How well do first-principles methods describe zircon-type HoCrO4?

Volume
- calculated, r²SCAN+U: 12.95 Å³/atom
- calculated, DFT-PBE: 13.29 Å³/atom
- calculated, r²SCAN+rVV10: 12.86 Å³/atom
- calculated, MACE-MPA-0 (machine-learned potential): 13.5 Å³/atom
- calculated, DFT-HSE06: 12.93 Å³/atom
- experiment: 13.21 Å³/atom (diffraction)